First-principles data

| formula | space group | system | functional | remark | result | experiment |
|---|---|---|---|---|---|---|
| Co2Pt3Ni4 | C2/m | - | r²SCAN | - | average DOS within approximately ±0.4 eV of the Fermi level 0.882 states/eV per atom; DOS spin polarization near EF -68.01 %; isotropic shear modulus μ (Hill approximation) 97.71 GPa; VRH-averaged elastic modulus E 256.6 GPa; maximum local spin moment 2.123 μ_B; ν (Hill average) 0.313 | - |
| Sc3SeS2 | Immm | (001) face, t_film = 16.7 Å | PBEsol | - | average DOS within approximately ±0.2 eV of the Fermi level 0.632 states/eV per atom | - |
| HfW2Fe9 | R-3m | - | mBEEF | - | average DOS within approximately ±0.4 eV of the Fermi level 0.802 states/eV per atom; DOS spin polarization near EF -1.61 %; maximum local spin moment 2.473 μ_B | - |
| chalcopyrite CuBS2 | - | molybdenum-for-copper substitution, 1 of 10 replaced | HSE06 | - | calculated largest eigenvalue gap in the neighborhood of the Fermi level 0.748 eV; calculated energy of the lowest unoccupied state relative to the highest occupied state 0.732 eV; M_tot per cell 1 μ_B; maximum local spin moment 0.578 μ_B | undoped CuBS2 (I-42d): band gap = 3.61 eV (powder, UV-Vis diffuse reflectance) |
| ordered Mg0.25Hg0.75Se0.5Te0.5 | Pmm2 | neutral copper interstitial, 32-atom simulation cell, with respect to the elemental phases | PET-OMAD-S (machine-learned potential) | - | formation enthalpy 0.84 eV | - |
| Rb2OsO4 | I-42m | (101) face, t_film = 5.1 Å | r²SCAN | - | surface energy per unit area 0.13 J/m² | - |
| ordered Mg0.5Cd0.25Hg0.25Te | P3m1 | (11-20) face, t_film = 4.6 Å | HISS | - | conduction band minimum below the vacuum level 3.03 eV | - |
| RuCu4Al5 | Cm | neutral copper-on-aluminum antisite (next to 5 Cu and 1 Ru), 30-atom simulation cell | r²SCAN | - | average DOS within approximately ±0.4 eV of the Fermi level 0.328 states/eV per atom | - |
| LaRhGa | P6_3/mmc | (11-20) face, t_film = 6.5 Å | SOGGA | doubtful: the cell's symmetry or starting geometry may have kept it from a lower structure | work function φ 3.42 eV | - |
| ordered Ba0.5Sr0.5Ga2O4 | P-31m | - | HSE06 | - | calculated largest eigenvalue gap in the neighborhood of the Fermi level 4.584 eV; calculated energy of the lowest unoccupied state relative to the highest occupied state 4.584 eV | - |
| Ti3C2O | C2/m | neutral titanium vacancy (site 2 of 2), 36-atom simulation cell | rev-vdW-DF2 | - | average DOS within approximately ±0.4 eV of the Fermi level 0.301 states/eV per atom | - |
| chalcopyrite cadmium germanium phosphide | I-42d | arsenic-for-phosphorus substitution, 1 of 16 replaced | HSE06 | doubtful: it includes the strain energy of another functional's geometry | substitutional energy 0.02 eV | - |